Simulation summary

Q: What does GFN1-xTB (tight binding) give for ordered Sn0.2Si0.3Ge0.5 (#5)?
A: The mean atomic volume is 24.7 Å3/atom.

Task: estimate the PBE result for K2GeWF12 (#65).
Answer: mean atomic volume 18.3 Å3/atom

Task: estimate the PBEsol result for Ta3W2 (#69).
Answer: mean atomic volume 16.8 Å3/atom

Task: estimate the PBE+D3(BJ) result for α-Sn (#227) (-1.6% strain applied along the [001] axis).
Answer: mean atomic volume 35.8 Å3/atom
When unstrained Sn (Fd-3m) is measured, the volume is 34.19 Å³/atom (diffraction).